Calculated properties

Q: What does r2SCAN+U give for CuFeSc₂O₅ (space group Pna2₁, #33)?
A: The bulk modulus K is 158 GPa.

Q: What does r2SCAN meta-GGA give for Co₂Al₃ (space group I4/mmm, #139)?
A: The bulk modulus K is 161 GPa.

Q: What does r2SCAN+U give for V₅O₈ (space group Pbca, #61)?
A: The bulk modulus K is 220 GPa.

Task: estimate the r2SCAN meta-GGA result for orthorhombic molybdenum digermanide.
Answer: bulk modulus K 172 GPa

Task: estimate the r2SCAN meta-GGA result for RuTaO₄ (space group I4₁md, #109).
Answer: bulk modulus K 253 GPa

Task: estimate the r2SCAN+rVV10 result for boron phosphate (space group P4₂/m, #84).
Answer: bulk modulus K 45 GPa
Measurements on BPO4 (I-4) find a bulk modulus of 56 GPa (powder, high-pressure X-ray diffraction).

Task: estimate the r2SCAN meta-GGA result for Ni₃Pd₃Si₂B (space group P6̄2m, #189).
Answer: bulk modulus K 221 GPa

Q: What does r2SCAN meta-GGA give for V5Fe2Si (space group Pn-3m)?
A: The bulk modulus K is 131 GPa.

Q: What does r2SCAN+U give for La16Ti11ReO48 (space group R-3)?
A: The bulk modulus K is 165 GPa.

Task: estimate the r2SCAN meta-GGA result for Ti₂GeSi (space group P2₁/m, #11).
Answer: bulk modulus K 145 GPa

Q: What does r2SCAN+U give for Tb2Ru2O7 (space group Fd-3m)?
A: The bulk modulus K is 211 GPa.

Task: estimate the r2SCAN meta-GGA result for Tl₃LuCd₄Zn₆Mn₂Sc₂S₁₈ (space group P3̄m1, #164).
Answer: bulk modulus K 62 GPa

Task: estimate the r2SCAN meta-GGA result for Fe₅Co₃Ni₂ (space group R3̄m, #166).
Answer: bulk modulus K 191 GPa

Q: What does r2SCAN meta-GGA give for chalcopyrite BeSiAs₂?
A: The bulk modulus K is 84 GPa.

Task: estimate the r2SCAN+rVV10 result for LiBi₂VO₆ (space group Cc, #9).
Answer: bulk modulus K 52 GPa

Q: What does r2SCAN meta-GGA give for Rb₂KZrSeClF₄ (space group Imm2, #44)?
A: The bulk modulus K is 22 GPa.